DFT results

| formula | space group | case | observed | method | remark | result |
|---|---|---|---|---|---|---|
| Mo$_6$PbSe$_4$S$_4$ | P$\bar{1}$ | - | - | PBE | - | lattice parameter a 6.691 Å; b-axis lattice constant 6.790 Å; length of lattice vector c 6.799 Å; volumetric mass density 6.599 g/cc; nearest-neighbor distance averaged over all atoms 2.488 Å; distance from lead to the closest atom in its first coordination shell 2.891 Å |
| S | P3221 | - | - | PET-OMAD-S+D3(BJ) (machine-learned potential) | - | softest optical mode frequency at q = 0 (negative if unstable) 38.01 cm-1 |
| KScNb$_2$O$_6$ | P4/mmm | - | - | PBE | - | softest optical mode frequency at q = 0 (negative if unstable) -161.9 cm-1 |
| ZrTi$_5$N$_4$O$_6$ | Cm | -0.5% biaxial strain in the (001) plane | - | PBE | - | lattice parameter a 9.973 Å; b-axis lattice constant 3.867 Å; length of lattice vector c 10.02 Å; volumetric mass density 4.150 g/cc; nearest-neighbor distance averaged over all atoms 1.974 Å; distance from zirconium to the closest atom in its first coordination shell 2.002 Å |
| gamma-In2Se3 | P61 | - | volume 28.22 Å³/atom (diffraction) | PBEsol | - | volume 29 Å³ per atom |
| AgNaHI | P4mm | - | - | PBE | - | softest optical mode frequency at q = 0 (negative if unstable) -577.8 cm-1 |
| ScGaAlN$_3$ | P3m1 | - | - | PBEsol | - | volume 12 Å³ per atom |
| Hf$_2$SSe$_2$Te | P3m1 | -1.2% biaxial strain in the (0001) plane | - | LDA | - | DOS within ~0.2 eV of E$_F$ 0.213 states/eV per atom |
| NbWMo | P3m1 | -2% biaxial strain in the (0001) plane | - | PBE | doubtful: the average over energy may be far from the value at the Fermi level itself, and can even change the other way | DOS within ~0.2 eV of E$_F$ 0.489 states/eV per atom |
| octalithium plumbate | R$\bar{3}$ | +6.75% shear strain between [1-100] and [0001] | - | PBEsol | - | calculated smallest valence-to-conduction band gap at the same k-point 2.536 eV |
| Cs$_2$KInI$_6$ | Fm$\bar{3}$m | -1.2% biaxial strain in the (001) plane | - | MACE-MPA-0 (machine-learned potential) | - | volume 50 Å³ per atom |
| Ni2VSb | Fm-3m | on the lattice of Ni2MnSb | - | r2SCAN | - | DOS within ~0.2 eV of E$_F$ 0.848 states/eV per atom; mean carrier speed at the Fermi energy 2.454 10⁵ m/s; spin polarisation in the vicinity of the Fermi level 44.30 %; maximum site-projected spin moment 2.015 μB |
| Sb$_4$Se$_3$SI$_4$ | Pm | +1% uniaxial strain along [100] | - | PBE+D3(BJ) | - | hole eff. mass (directional harmonic avg.) 0.926 m0; strain energy per atom 0.243 meV atom⁻¹; stress along the uniaxial loading direction (positive for tension) 0.279 GPa |
| KLiTaNbO$_6$ | R3 | - | - | SevenNet-0 (machine-learned potential) | - | volume 13 Å³ per atom |
| Bi$_2$Se$_2$Te | - | nanosheet | - | r2SCAN | - | valence band maximum below the vacuum level 6.1 eV |
| ordered Ge$_{1.5}$Si$_{1.5}$N$_4$ | R3 | -2.4% biaxial strain in the (10-10) plane | - | revPBE+D3(BJ) | - | CBM effective mass 0.43 m0 |